DFT results

Experimentally, BaAg2S2 (P-3m1) has a volume of 23.97 Å³/atom (diffraction). According to PET-OMAD-S (machine-learned potential), trigonal BaAg2S2 (No. 164) has a volume of 23 Å³ per atom.
According to r2SCAN, TaCo2Al (Fm-3m) (-2.25% biaxial strain in the (001) plane) (remark: without LO-TO splitting) has a highest zone-center phonon frequency of 348 cm⁻¹.
According to r2SCAN+D3(BJ), rhombohedral PtTe (No. 166) (+1.2% uniaxial deformation along [1-100]) has a mean transverse strain of -0.515 %.
According to PET-MAD-S 1.6+D3(BJ) (machine-learned potential), Mg3V2O8 (Cmce) (-0.5% biaxial strain in the (001) plane) has an energy relative to the unstrained cell of 0.409 meV/atom and a mean in-plane stress, positive in tension of -1.193 GPa.